Computed values

When Cu2PbO2 (C2/c) (-1.5% biaxial strain in the (010) plane) is calculated with HSE06, the computed bandgap is 1.6 eV. As measured, unstrained Cu2PbO2 (C2/c) has a band gap of 1.7 eV (powder, optical measurement).
When InBAsP (Pmn21) is calculated with HSE06@PBE, the computed bandgap is 0.8 eV.
When ZrGeO4 (zirconium germanate) (I-4m2) is calculated with GW (G0W0@PBE), the computed bandgap is 5.1 eV.
We ran PBE on TaNb2VO10 (Pm) and found that its computed bandgap is 1.0 eV.